- RbRuHCl6 (P-1): r2SCAN+rVV10 electric field gradient Vzz at Rb -2.03 ×10²¹ V/m², Rb quadrupolar asymmetry parameter ηQ 0.95, magnitude of CQ(Rb) 6.56 MHz, highest-frequency Rb NQR line 3.74 MHz, electric field gradient Vzz at Ru 15.4 ×10²¹ V/m², Ru quadrupolar asymmetry parameter ηQ 0.81
- TiCrB4 (Immm): r²SCAN interband contribution to ε2 at 0.5 eV 30, interband contribution to ε2 at 0.75 eV 34, interband contribution to ε2 at 1 eV 39, interband contribution to ε2 at 1.25 eV 37, interband contribution to ε2 at 1.5 eV 32, interband contribution to ε2 at 2 eV 21
- Y4AgZn3 (P4/mmm): r²SCAN reflectance dip wavelength 390 nm, reflectivity at the bottom of the spectral dip 44 %
- Zn2InRuO6 (C2/c): r²SCAN ⟨q_Bader⟩(Zn) 1.35 e, ⟨q_Bader⟩(In) 1.96 e, ⟨q_Bader⟩(Ru) 2.13 e, ⟨q_Bader⟩(O) -1.13 e
- TaIrZn (P-62m): r²SCAN shear modulus 80.6 GPa, elastic modulus 217 GPa, lateral contraction ratio ν 0.35, calculated density 16 g/cm3, bulk modulus (K) 231 GPa, universal anisotropy index (5G_V/GR + KV/KR − 6) 0.12
- Y2AsSe (P4/mmm): r²SCAN real dielectric function ε1(633 nm) 3.5, imaginary relative permittivity (2nk) at 633 nm 2.5
- ZrW2O8 (C2/m): HSE06 calculated smallest valence-to-conduction band separation at the same k-point 4.90 eV, calculated SOC-corrected band gap 4.77 eV, calculated direct gap Eg,dir with spin-orbit coupling included 4.84 eV; vs measured: ZrW2O8 (P213): band gap = 4.0 eV, optical gap = 4.0 eV (at an unstated temperature)
- CaCr3(BO3)4 (R32): r2SCAN+U calculated E_gap 0.0 eV